Crystal	Symmetry	System	Functional	Remark	Bulk modulus [GPa]	experiment
cubic Fe3Au	Pm-3m	-	DFT (PBE)	-	139	-
cubic AlScO3	Pm-3m	-	PET-OMat-S (machine-learned potential)	-	207	AlScO3 (orthorhombic perovskite, Pnma): bulk modulus = 232 GPa (298 K)
cubic Ba2PSbO6	Fm-3m	-	MACE-MPA-0 (machine-learned potential)	-	129	-
hexagonal SnGe	P6_3/mmc	-	GFN1-xTB (tight binding)	doubtful: it relaxed to a cell whose proportions differ from the given one's by over 8%	98	-
tetragonal SnCu	P4/mmm	using the AlCu cell parameters	DFT (PBE)	-	299	-
L12 PtFe3	Pm-3m	-	SevenNet-l3i5 (machine-learned potential)	-	161	-
monoclinic Cu2In2SeS3	C2	-	PET-MAD-S 1.6 (machine-learned potential)	-	67	-
tetragonal Cu2HgCl4	I-42m	-	GFN1-xTB (tight binding)	doubtful: it relaxed to a cell whose proportions differ from the given one's by over 8%	17	-
Pt	-	-	DFT (PBEsol)	-	291	bulk modulus = 278 GPa
cubic Fe	Fm-3m	-	DFT (PBEsol)	doubtful	320	Fe (Im-3m): bulk modulus = 160 GPa (approximate value)
trigonal Cd2Zn6S5Se3	P3m1	-	Stillinger-Weber (force field)	-	79	-
trigonal ScGaAlN3	P3m1	-	PET-OMat-S (machine-learned potential)	-	158	-